ordered SbInSe1.5Te1.5 (space group R3m, rhombohedral) by MACE-MPA-0+D3(BJ) (machine-learned potential) -> second-order elastic constant C44 14.81 GPa, VRH Poisson's ratio 0.301
GaSiP (space group R3m, rhombohedral) by PET-OMat-S (machine-learned potential) -> second-order elastic constant C44 45.64 GPa, VRH Poisson's ratio 0.230, empirical-model Hv 7.962 GPa, longitudinal sound speed in the polycrystalline material 6.609 km/s, polycrystalline transverse sound velocity 3.916 km/s, ΘD (elastic) 470.1 K
Bi4Te2S (space group R-3m), on the lattice of Sb4Te2S by rVV10 -> second-order elastic constant C44 35.49 GPa, VRH Poisson's ratio 0.313
Co3Pd5 (space group P4/mmm) by PBEsol -> second-order elastic constant C44 118.6 GPa, VRH Poisson's ratio 0.310, longitudinal sound speed in the polycrystalline material 5.442 km/s, polycrystalline transverse sound velocity 2.856 km/s, ΘD (elastic) 402.6 K
RbInHf2O6 (space group P4/mmm) by MACE-MPA-0 (machine-learned potential) -> second-order elastic constant C44 45.41 GPa, VRH Poisson's ratio 0.270, longitudinal sound speed in the polycrystalline material 5.548 km/s, polycrystalline transverse sound velocity 3.116 km/s, ΘD (elastic) 415.2 K
HfPdAgAl (space group F-43m, cubic) by PBEsol -> second-order elastic constant C44 54.65 GPa, VRH Poisson's ratio 0.416
Mg3Cd4Se7 (space group R3m, rhombohedral) by PET-MAD-S 1.6 (machine-learned potential) -> second-order elastic constant C44 14.46 GPa, VRH Poisson's ratio 0.348, longitudinal sound speed in the polycrystalline material 3.906 km/s, polycrystalline transverse sound velocity 1.886 km/s, ΘD (elastic) 208.4 K
Ta3W2CN4 (space group P3m1, trigonal) by PET-OMat-S (machine-learned potential) -> second-order elastic constant C44 172.2 GPa, VRH Poisson's ratio 0.254, longitudinal sound speed in the polycrystalline material 6.392 km/s, polycrystalline transverse sound velocity 3.670 km/s, ΘD (elastic) 549.0 K
Mg3Cd2BeSe6 (space group P3m1, trigonal) by PET-OMat-S (machine-learned potential) -> second-order elastic constant C44 14.67 GPa, VRH Poisson's ratio 0.355, longitudinal sound speed in the polycrystalline material 4.036 km/s, polycrystalline transverse sound velocity 1.914 km/s, ΘD (elastic) 215.4 K
Sc2MnAuC (space group P4/mmm) by LDA (remark: not the ground state; doubtful) -> second-order elastic constant C44 61.22 GPa, largest atomic spin magnetic moment 0.000 Bohr magnetons, VRH Poisson's ratio 0.285, longitudinal sound speed in the polycrystalline material 5.739 km/s, polycrystalline transverse sound velocity 3.146 km/s, ΘD (elastic) 428.6 K
CoPtCu6 (space group P-6m2, hexagonal) by EAM (force field) -> second-order elastic constant C44 42.38 GPa, VRH Poisson's ratio 0.334, longitudinal sound speed in the polycrystalline material 4.390 km/s, polycrystalline transverse sound velocity 2.193 km/s, ΘD (elastic) 323.1 K
Hf4NbN4 (space group I4/m) by PET-OMAD-S (machine-learned potential) -> second-order elastic constant C44 119.3 GPa, VRH Poisson's ratio 0.257, longitudinal sound speed in the polycrystalline material 5.662 km/s, polycrystalline transverse sound velocity 3.238 km/s, ΘD (elastic) 463.8 K
Zr5Se4 (space group I4/m) by SevenNet-l3i5 (machine-learned potential) -> second-order elastic constant C44 35.87 GPa, VRH Poisson's ratio 0.299, longitudinal sound speed in the polycrystalline material 4.221 km/s, polycrystalline transverse sound velocity 2.261 km/s, ΘD (elastic) 265.2 K
B7N5P2 (space group R3m, rhombohedral) by SevenNet-0 (machine-learned potential) -> second-order elastic constant C44 117.1 GPa, VRH Poisson's ratio 0.224, empirical-model Hv 20.67 GPa, longitudinal sound speed in the polycrystalline material 10.85 km/s, polycrystalline transverse sound velocity 6.468 km/s, ΘD (elastic) 1088 K
Ti7Ni (space group I4/mmm, tetragonal) by MEAM (force field) (remark: doubtful: it relaxed to a cell whose proportions differ from the given one's by over 8%) -> second-order elastic constant C44 71.46 GPa, VRH Poisson's ratio 0.093, longitudinal sound speed in the polycrystalline material 6.187 km/s, polycrystalline transverse sound velocity 4.144 km/s, ΘD (elastic) 529.0 K
CaAgAs (space group P-6m2, hexagonal) by PET-OMAD-S (machine-learned potential) -> second-order elastic constant C44 18.16 GPa, VRH Poisson's ratio 0.299, longitudinal sound speed in the polycrystalline material 4.153 km/s, polycrystalline transverse sound velocity 2.225 km/s, ΘD (elastic) 262.9 K [lab value: CaAgAs (P-62m): Debye temperature 278 K (single crystal, calorimetric, low-temperature Cp/T fit with T^3 and T^5 terms)]
Yb3InN2 (space group P6_3/mmc, hexagonal) by PET-OMat-S (machine-learned potential) (remark: doubtful: it relaxed to a cell whose proportions differ from the given one's by over 8%) -> second-order elastic constant C44 58.51 GPa, VRH Poisson's ratio 0.233, longitudinal sound speed in the polycrystalline material 4.323 km/s, polycrystalline transverse sound velocity 2.552 km/s, ΘD (elastic) 322.9 K
NiCuAsO (space group P4/nmm, tetragonal) by PET-OMAD-S (machine-learned potential) -> second-order elastic constant C44 3.93 GPa, VRH Poisson's ratio 0.428
Pd9InSn2 (space group P4/mmm, tetragonal) by PET-OMat-S (machine-learned potential) -> second-order elastic constant C44 67.82 GPa, VRH Poisson's ratio 0.345, longitudinal sound speed in the polycrystalline material 4.352 km/s, polycrystalline transverse sound velocity 2.115 km/s, ΘD (elastic) 278.1 K
ordered Al0.5In0.5SiTe3 (space group P312, trigonal) by MACE-MPA-0+D3(BJ) (machine-learned potential) -> second-order elastic constant C44 9.01 GPa, VRH Poisson's ratio 0.295
MgMoN2 (space group R-3m), on the lattice of MgTiN2 by SevenNet-0 (machine-learned potential) -> second-order elastic constant C44 101.6 GPa, VRH Poisson's ratio 0.375, longitudinal sound speed in the polycrystalline material 7.987 km/s, polycrystalline transverse sound velocity 3.568 km/s, ΘD (elastic) 557.2 K
Ba3SrZn3Cl14 (space group P31m) by SevenNet-l3i5 (machine-learned potential) -> second-order elastic constant C44 16.38 GPa, VRH Poisson's ratio 0.342, longitudinal sound speed in the polycrystalline material 3.573 km/s, polycrystalline transverse sound velocity 1.752 km/s, ΘD (elastic) 196.2 K
ScSbSeTe2 (space group R3m, rhombohedral) by PET-OMat-S+D3(BJ) (machine-learned potential) -> second-order elastic constant C44 28.11 GPa, VRH Poisson's ratio 0.273
InSeBr (space group P63mc) by PBEsol+D3 (remark: doubtful: the cell is unstable against strain in DFT) -> second-order elastic constant C44 11.30 GPa, VRH Poisson's ratio 0.300
SrIn (space group R-3m), started as CuPt type by r²SCAN -> second-order elastic constant C44 21.68 GPa, energy difference ΔE with respect to the R-3m phase 155.3 meV atom⁻¹
TiFe4In (space group F-43m) by PBEsol (remark: doubtful) -> second-order elastic constant C44 99.18 GPa, largest atomic spin magnetic moment 1.739 Bohr magnetons, VRH Poisson's ratio 0.286, longitudinal sound speed in the polycrystalline material 5.957 km/s, polycrystalline transverse sound velocity 3.261 km/s, ΘD (elastic) 462.9 K
PtCo2CuAl4 (space group R-3m, rhombohedral) by PET-OMat-S (machine-learned potential) -> second-order elastic constant C44 47.54 GPa, VRH Poisson's ratio 0.335, longitudinal sound speed in the polycrystalline material 5.449 km/s, polycrystalline transverse sound velocity 2.712 km/s, ΘD (elastic) 387.4 K
Sr3NiSb2O9 (space group P-3m1) by PET-OMat-S (machine-learned potential) -> second-order elastic constant C44 68.49 GPa, VRH Poisson's ratio 0.264, longitudinal sound speed in the polycrystalline material 6.231 km/s, polycrystalline transverse sound velocity 3.528 km/s, ΘD (elastic) 494.5 K
ordered Si0.5Sn0.5 (space group P6_3mc, hexagonal) by PBEsol -> second-order elastic constant C44 30.65 GPa, VRH Poisson's ratio 0.244, empirical-model Hv 5.809 GPa, longitudinal sound speed in the polycrystalline material 5.004 km/s, polycrystalline transverse sound velocity 2.912 km/s, ΘD (elastic) 321.1 K
V2WMo2 (space group R-3m) by PET-OMat-S (machine-learned potential) -> second-order elastic constant C44 90.30 GPa, VRH Poisson's ratio 0.357, longitudinal sound speed in the polycrystalline material 5.580 km/s, polycrystalline transverse sound velocity 2.634 km/s, ΘD (elastic) 358.9 K
SnAs4Se7 (space group P-3m1, trigonal) by rev-vdW-DF2 -> second-order elastic constant C44 32.50 GPa, VRH Poisson's ratio 0.230
Mg6Ag2Ga (space group P-3m1, trigonal) by PET-MAD-S 1.6 (machine-learned potential) -> second-order elastic constant C44 14.46 GPa, VRH Poisson's ratio 0.345, longitudinal sound speed in the polycrystalline material 4.385 km/s, polycrystalline transverse sound velocity 2.132 km/s, ΘD (elastic) 265.4 K